CaO<sub>6</sub>Pb<sub>2</sub>Pt (Cmmm), under 7.5 GPa pressure | optB88-vdW (remark: without LO-TO splitting) | highest-frequency Γ mode without LO–TO splitting: 626 cm-1
CdPd<sub>7</sub> (Fm-3m), -1.2% [110] uniaxial strain | GFN1-xTB (tight binding) | volume per atom: 15.9 Å3/atom
ordered CuGa<sub>0.5</sub>Al<sub>0.5</sub>Se<sub>0.5</sub>S<sub>1.5</sub> (P1) | PET-OMAD-S+D3(BJ) (machine-learned potential) | heat of formation: -0.69 eV atom⁻¹
NiAs-type baria (P6<sub>3</sub>/mmc), +2% (10-10) biaxial strain | PET-OMAD-S+D3(BJ) (machine-learned potential) | total energy per atom referenced to zero strain: 6.021 meV atom⁻¹ | average in-plane stress (tensile positive): 2.396 GPa
WC-type molybdenum monocarbide, +3% biaxial strain parallel to (10-10), zero out-of-plane strain | r2SCAN meta-GGA | mean NN distance: 2.226 Å | shortest Mo–X distance (X in the first shell): 2.226 Å | maximum distance from Mo to its first-shell neighbors: 2.247 Å
Cl<sub>2</sub>CsHfI<sub>4</sub>Rb (Cm) | MS0 | directional harmonic mean hole mass ⟨1/m<sub>h</sub>*⟩⁻¹: 1.513 m₀ | energy relative to the composition-weighted average of Rb<sub>2</sub>HfCl<sub>2</sub>I<sub>4</sub> and Cs<sub>2</sub>HfCl<sub>2</sub>I<sub>4</sub> in their C2/m forms: 1.411 meV atom⁻¹
B27 iron monoboride | PBEsol+DMFT | theoretical VBM–CBM gap: 0.00 eV; vs observed: band gap 0 eV (a metal, no gap)
Fe<sub>2</sub>In<sub>3</sub> (P-3m1) | MS-PBEl (remark: doubtful: it includes the strain energy of another functional's geometry) | heat of formation: 0.09 eV atom⁻¹
Mg2YCo2 (I4/mmm) | DFT (PBEsol) | magnetic moment: 0.09 μ_B/atom
Au<sub>4</sub>Mn (I4/m) | DFT-LDA | mean density of states in a window of roughly ±0.2 eV centred on E<sub>F</sub>: 0.329 states/eV per atom | near-E<sub>F</sub> spin polarization: -6.45 % | maximum spin magnetic moment on a single atom: 3.923 μ_B; vs observed: ordered moment 4.15 μB (for Mn, ordered alloy)
C<sub>2</sub>TiV (P6<sub>3</sub>/mmc) | MACE-MPA-0 (machine-learned potential) | K<sub>0</sub>: 327 GPa
Cd3Be2SSe4 (R3m) | r2SCAN+rVV10+SOC | heat of formation: -0.73 eV atom⁻¹
zirconium triselenide (P2<sub>1</sub>/m), -1.5% (001) biaxial strain | SCAN+rVV10 | volume per atom: 23.5 Å3/atom; vs observed: unstrained ZrSe3 (P21/m): volume 23.74 Å³/atom (diffraction)
P<sub>3</sub>Sc<sub>4</sub>Se (I4/mmm) | DFT (PBEsol) | mean density of states in a window of roughly ±0.2 eV centred on E<sub>F</sub>: 0.229 states/eV per atom | polycrystalline shear modulus in the Voigt-Reuss-Hill approximation: 69.91 GPa | modulus of elasticity (Hill average): 170.8 GPa | C11: 245.2 GPa | C12: 31.18 GPa | C13: 32.06 GPa
ordered W<sub>0.75</sub>Mo<sub>0.25</sub>S<sub>0.75</sub>Se<sub>1.25</sub> (P3m1) | rVV10 | theoretical minimum vertical band gap: 0.760 eV
CSe<sub>2</sub>TaV (P3m1) | rVV10 | volume per atom: 16.7 Å3/atom